Computed values

A substitutional gallium impurity at the silicon site in Al2CaSi2 [P-3m1, #164] (16.7% Ga) was studied in GGA-PBEsol, where its electronic density of states near the Fermi level (within about 0.4 eV) equals 0.241 states/eV per atom.
The (010) surface of NbVO5 [Cm] (3.7 Å film) was studied in r²SCAN, where its IP equals 7.14 eV.
The neutral cadmium vacancy in ordered Cd0.5Mg0.5S [P3m1, #156] (36-atom cell) was studied in PBE+D3(BJ), where its total spin magnetic moment of the cell equals 1.988 μ_B and its maximum site-projected spin moment equals 0.219 μ_B.
Within r²SCAN+rVV10, CuAu-ordered CGSe is found to have a C44 of 43.45 GPa, a polycrystalline Poisson's ratio ν (Hill average) of 0.313, a vL (polycrystal) of 4.533 km s⁻¹, a transverse wave speed cT in a polycrystalline solid of 2.365 km s⁻¹ and a Debye temperature ΘD from the average sound velocity of 283.3 K. When CuGaSe2 (chalcopyrite, I-42d) is measured, the Debye temperature is 280 K.
The (0 1 0) face of GaAl2InAs3Sb [Cm, #8] (4.2 Å film) was studied in PBE0@PBE, where its computed electronic band gap equals 3.00 eV.
The neutral nitrogen vacancy (site 6 of 8) in ordered In0.625Al0.375N [Cm, #8] (32-atom cell) was studied in GGA-PBEsol, where its average outward breathing displacement of the defect's nearest neighbours equals 0.042 Å and its maximum displacement of a host atom from its unrelaxed position equals 0.307 Å.
C15 Zn2Zr was studied in GGA-PBE (remark: doubtful), where its electronic density of states near the Fermi level (within about 0.4 eV) equals 0.971 states/eV per atom.
Within PBE+D3(BJ), CeOS [P3m1, #156] is found to have a lowest optical-branch frequency at the BZ center (negative for an imaginary mode) of 25.41 cm-1.
The (110) surface of Ag [Fm-3m] (7.2 Å film) was studied in rev-vdW-DF2, where its workfunction equals 4.46 eV. In the lab, the (110) surface of Ag (Fm-3m) shows a work function of 4.14 eV (single crystal, (110) face, photoelectric threshold in UHV).
Ga2Cr3Nb3 [R32, #155] was studied in vdW-DF (remark: doubtful), where its electronic density of states near the Fermi level (within about 0.4 eV) equals 1.048 states/eV per atom.
A substitutional aluminum impurity at the germanium site in Ti2Y2GeSi [P4mm, #99] (1 in 4) was studied in PET-OMat-S (machine-learned potential), where its substitution energy equals 1.50 eV.
The neutral germanium vacancy in ordered Ge0.5Si0.5O2 [P-421m, #113] (24-atom cell, from the pure elements) was studied in GGA-PBE (remark: doubtful: it includes the strain energy of another functional's geometry), where its E_form equals 10.26 eV.
The (1 1 0) face of zirconium(IV) silicate (ZrSiO4) [I41/amd, #141] (7.1 Å film) was studied in GGA-PBE, where its surface energy σ equals 1.10 J m⁻².
Within GGA-PBEsol, the (001) surface of C54 TiSi2 [Fddd] (10.6 Å film) is found to have a surface energy σ of 2.12 J m⁻².
A substitutional germanium impurity at the indium site in AlInO3 [R3c, #161] (1 in 8) was studied in GGA-PBEsol, where its substitution energy equals 1.56 eV.
Within RPBE+D3, cadmium(II) telluride (CdTe) is found to have a volume per atom of 35.3 Å^3/atom. As measured, it has a volume of 34.01 Å³/atom (diffraction).
Within PBEsol+D3(BJ), a sheet of ordered InTe0.5Se0.5 [R3m, #160] (2 layers) (remark: doubtful) is found to have a conduction band minimum below the vacuum level of 4.25 eV.
A substitutional tin impurity at the bismuth site in Bi2Mg2Ba [P-3m1, #164] (25% Sn) was studied in revPBE+D3(BJ), where its computed largest energy gap near the Fermi level equals 0.236 eV and its computed E_gap (HOMO-LUMO) equals 0.000 eV.
rock-salt lead monotelluride was studied in LDA, where its bulk modulus B0 equals 49 GPa. Measurements on it find a bulk modulus of 41.1 GPa (303 K).
The (0 0 1) face of paratellurite (tellurium(IV) oxide) (7.4 Å film) was studied in GGA-PBEsol, where its mean nearest-neighbor separation equals 1.899 Å, its slab thickness between the outermost nuclei equals 5.758 Å and its shortest interatomic distance d_min equals 1.897 Å.
The neutral silicon vacancy in Ti2CSi [Pmm2, #25] (under +0.8% of biaxial strain in the (001) plane (on the ordered crystal's own axes), 32-atom cell, from the pure elements) was studied in GGA-PBE (remark: doubtful: it includes the strain energy of another functional's geometry), where its E_form equals 1.77 eV.
The (110) surface of B20 NiSi [P213] (9.5 Å film) was studied in r²SCAN+rVV10, where its workfunction equals 4.88 eV. Experimentally, NiSi (Pnma) has a work function of 4.82 eV.
GST-124 (GeSb2Te4) [R3m, #160] was studied in rev-vdW-DF2, where its volume per atom equals 31.2 Å^3/atom.
Within vdW-DF, GaFeLuO4 [Cm, #8] is found to have a computed electronic band gap of 0.00 eV.
Within MACE-MPA-0 (machine-learned potential), the (1 0 0) face of Pb3STe2 [I4/mmm, #139] (6.7 Å film) is found to have a surface energy σ of 0.34 J m⁻².
PdPtGeSi [P21/m, #11] was studied in GGA-PBEsol, where its electronic density of states near the Fermi level (within about 0.4 eV) equals 0.272 states/eV per atom.
The neutral silver vacancy in AlAg [P-6m2, #187] (36-atom cell) was studied in GGA-PBE (remark: doubtful), where its electronic density of states near the Fermi level (within about 0.4 eV) equals 0.258 states/eV per atom.
Within GGA-PBE, the (1 1 0) face of Al3NiRhIr [P4mm, #99] (8.4 Å film) is found to have an electronic density of states near the Fermi level (within about 0.2 eV) of 0.423 states/eV per atom.
The (10-10) surface of wurtzite CdSe [P63mc] (14.9 Å film) was studied in PBE+D3(BJ), where its conduction band minimum below the vacuum level equals 4.59 eV. As measured, CdSe (P63mc) has an electron affinity of 4.95 eV (approximate value).
Ni3Co3PdFe2 [P31m, #157] was studied in LAK, where its net magnetic moment μ equals 1.53 μ_B/atom.
Au6Ag [C2/m] was studied in GGA-PBEsol, where its shortest interatomic distance d_min equals 2.862 Å.
Within GGA-PBEsol, a substitutional phosphorus impurity at the arsenic site (next to 1 B) in Al2BAs3 [P3m1, #156] (1 in 12) is found to have a computed largest energy gap near the Fermi level of 0.489 eV and a computed E_gap (HOMO-LUMO) of 0.489 eV.